Computed values

- TaSbV<sub>2</sub>O<sub>10</sub> (P4): SevenNet-l3i5 (machine-learned potential) (remark: doubtful) volume per atom 13.6 Å^3/atom
- PbHfS<sub>3</sub> (Pnma), uniaxial strain ε = -1% along [010]: SevenNet-l3i5 (machine-learned potential) volume per atom 24.7 Å^3/atom [measured: unstrained PbHfS3 (Pnma): volume 23.40 Å³/atom (diffraction)]
- Al3P2As (P3m1), +1% uniaxial strain along [0001]: GFN1-xTB (tight binding) volume per atom 21.6 Å^3/atom
- AlB<sub>3</sub>N<sub>4</sub> (Pmm2), 2 GPa: GFN1-xTB (tight binding) volume per atom 10.3 Å^3/atom
- Y<sub>2</sub>CaSe<sub>4</sub> (P3m1), 1.5 GPa: MACE-MPA-0 (machine-learned potential) volume per atom 34.8 Å^3/atom
- MoSTe (R3m): r2SCAN+rVV10 volume per atom 21.5 Å^3/atom
- BaY<sub>2</sub>Zr (P-6m2), uniaxial strain ε = -0.5% along [1-100]: DFT (PBEsol) volume per atom 31.8 Å^3/atom
- ScInO3 (R32): DFT (PBEsol) volume per atom 12.1 Å^3/atom
- Hf3Cu4Ge2 (P-62m), +2.4% uniaxial strain along [11-20]: DFT-LDA volume per atom 14.9 Å^3/atom
- Cd<sub>2</sub>SSe (P-4m2): DFT (PBEsol) volume per atom 26.1 Å^3/atom
- GeSi2C2Sn (Cm), -1% uniaxial strain along [001]: DFT (PBEsol) volume per atom 15.0 Å^3/atom
- Ba<sub>2</sub>InSbO<sub>6</sub> (P4/mmm): PBE+D3(BJ) volume per atom 15.0 Å^3/atom
- h-BN: GFN1-xTB (tight binding) volume per atom 9.2 Å^3/atom [measured: volume 9.04 Å³/atom (diffraction)]
- Cd<sub>4</sub>SSe<sub>2</sub>Te (Pm), uniaxial strain ε = +1.5% along [010]: PET-MAD-S 1.6 (machine-learned potential) volume per atom 29.6 Å^3/atom
- Ti<sub>2</sub>TaNbN<sub>4</sub> (R3m), (0001) biaxial strain, ε = +0.8%: r2SCAN meta-GGA volume per atom 10.2 Å^3/atom
- NaLiAu<sub>2</sub>Se<sub>2</sub> (P4mm): DFT-LDA volume per atom 19.0 Å^3/atom